Calculated properties

DFT-PBEsol run on FePd3 (I4/mmm) finished: magnetic moment = 1.00 μB/atom [observed: FePd3 (Cu3Au type, Pm-3m): saturation moment per atom 1.1 μB (atomically ordered, low temperature)]
DFT-r2SCAN run on hexagonal Ba2Al3Ge (#187) finished: volume = 30.1 Å³/atom
WC run on hexagonal scandium oxysulphide (Sc2O2S) (#194) finished: computed band gap = 1.94 eV
DFT-HSE06 run on Sn6Se5Te (C2/m) finished: computed band gap = 0.00 eV
DFT-r2SCAN run on orthorhombic ZrPtPdAu (#47) finished: formation energy = -0.66 eV/atom
PBEsol+DMFT run on Sr2Co6Al3Ga (P-6m2) finished: largest lasting moment of a d shell in the paramagnet = 0.626 μB, largest instantaneous moment of a d shell = 1.459 μB, mass enhancement of the quasiparticles = 2.355
DFT-r2SCAN run on monoclinic ordered Sn0.25Si0.375Ge0.375 (#6) finished: mean distance from Ge to its 4 nearest neighbours = 2.489 Å, mean distance from Si to its 4 nearest neighbours = 2.479 Å
mBEEF run on orthorhombic Hf2MnNi (#71) finished: density of states within about 0.4 eV of the Fermi level = 0.788 states/eV per atom
vdW-DF2 run on orthorhombic Mg2ZrIn5 (#21) (remark: doubtful: the cell and its end members may not have kept one structure) finished: energy of mixing from MgZr3 and MgIn3 in the I4/mmm structure = -1.992 meV/atom
DFT-PBEsol run on tetragonal diiron phosphide (Fe2P) (#140) finished: magnetic moment = 0.92 μB/atom [observed: Fe2P (P-62m): saturation moment per atom 0.98 μB (single crystal, 4.2 K, magnetization along the principal axes)]
DFT-HSE06 run on tetragonal AgGa3As2Te2 (#115) finished: computed smallest direct gap = 0.673 eV
WC run on cubic InCu4Sn (#216) finished: density of states within about 0.2 eV of the Fermi level = 0.234 states/eV per atom
HISS+SOC run on rhombohedral ordered MgS0.5Te0.5 (#160) finished: computed smallest direct gap = 2.373 eV
rSCAN run on tetragonal CuInSb (#129), using the AuInSb cell parameters finished: density of states within about 0.2 eV of the Fermi level = 0.475 states/eV per atom
DFT-r2SCAN run on MgCN2 (R-3m), +2.25% biaxial strain in the (0001) plane finished: energy relative to the unstrained cell = 5.666 meV/atom, mean in-plane stress, positive in tension = 3.888 GPa
DFT-HSE06 run on orthorhombic Cu2SiS3 (#36) finished: computed smallest direct gap = 2.616 eV [observed: Cu2SiS3 (Cc): band gap 2.56 eV (powder)]
DFT-PBEsol run on orthorhombic MoPd (#51) finished: resistivity at 300 K = 18.4 μΩ cm
evGW0@r2SCAN run on rhombohedral TeSO6 (#148), using the TeSeO6 cell parameters finished: computed smallest direct gap = 2.498 eV
DFT-r2SCAN run on cubic CoZn (#221) finished: formation energy = 0.14 eV/atom
r2SCAN+D4 run on monoclinic CdAsO2Cl (#11) (remark: without LO-TO splitting) finished: highest zone-center phonon = 674 cm-1
HSE06+BSE run on tetragonal Mg5ZnO6 (#123), +1% (001) biaxial strain finished: refractive index at 589 nm with excitons = 1.870
DFT-PBEsol run on tetragonal CuZnHgBTe4 (#82) finished: hole mass (harmonic mean over directions) = 0.126 m_e
DFT-PBEsol run on Al6C3Te2S (C2) finished: density of states within about 0.4 eV of the Fermi level = 0.215 states/eV per atom, highest zone-centre vibration of the computed cell = 664.1 cm⁻¹, energy of mixing from Al2CS and Al2CTe in the P-4m2 structure = 30.02 meV/atom
DFT-r2SCAN run on hexagonal LaCuAs (#194) (remark: without LO-TO splitting) finished: highest zone-center phonon = 234 cm-1